DFT results

Co2PtNi (space group I4/mmm)
functional: PET-OMat-S (machine-learned potential)
remark: without LO-TO splitting
highest zone-center phonon frequency: 240 cm⁻¹

PdCo₂Sn₄ (space group R3̄m)
functional: SevenNet-0 (machine-learned potential)
remark: without LO-TO splitting
highest zone-center phonon frequency: 198 cm⁻¹

monoclinic NiWO₄
functional: GGA-PBEsol
remark: not the ground state; without LO-TO splitting
highest zone-center phonon frequency: 829 cm⁻¹
measured: highest zone-centre phonon 892 cm⁻¹ (monoclinic wolframite, single crystal, 300 K, polarized Raman scattering)

Ca₆GeO₈ (space group Fm3̄m)
functional: GGA-PBEsol
remark: without LO-TO splitting
highest zone-center phonon frequency: 518 cm⁻¹

A15 V3Pt (space group Pm-3n)
functional: r²SCAN
remark: without LO-TO splitting
highest zone-center phonon frequency: 273 cm⁻¹

Pd₃In (space group Pm3̄m)
functional: MACE-MPA-0 (machine-learned potential)
remark: without LO-TO splitting
highest zone-center phonon frequency: 172 cm⁻¹

K2Na2TiTe4 (space group C222), +1% biaxial strain in the (100) plane
functional: HSE
remark: without LO-TO splitting
highest zone-center phonon frequency: 292 cm⁻¹

scheelite-type LuVO₄, at 20 GPa
functional: r²SCAN
remark: without LO-TO splitting
highest zone-center phonon frequency: 898 cm⁻¹
measured: LuVO4 (I41/a) at ambient pressure: highest zone-centre phonon 830 cm⁻¹ (Raman)